First-principles data

Cu2Ga3La in P6/mmm, hexagonal, (10-10) in-plane biaxial strain of +1.6%; GGA-PBEsol; atomic volume: 17.2 Å^3/atom
Cu2HgSe3SnTe in Cm, monoclinic; vdW-DF3-opt1; atomic volume: 25.8 Å^3/atom
GeTa5 in P2/m, monoclinic; GGA-PBEsol; atomic volume: 17.1 Å^3/atom
Mo4Re2TaTi in R-3m, rhombohedral; r²SCAN; atomic volume: 15.6 Å^3/atom
Cl3InK in R3, rhombohedral, (0001) in-plane biaxial strain of -0.5%; PET-OMAD-S (machine-learned potential); atomic volume: 30.7 Å^3/atom
O2Ti(B) in C2/m, monoclinic, under uniaxial strain of +1% in the [010] direction; r²SCAN; atomic volume: 11.9 Å^3/atom; vs experiment: unstrained TiO2 (P42/mnm): volume = 10.41 Å³/atom (diffraction)
Cd2NSnY in P4/mmm, tetragonal; r²SCAN; atomic volume: 20.4 Å^3/atom
Ba2AuP in Fm-3m; r²SCAN; atomic volume: 30.6 Å^3/atom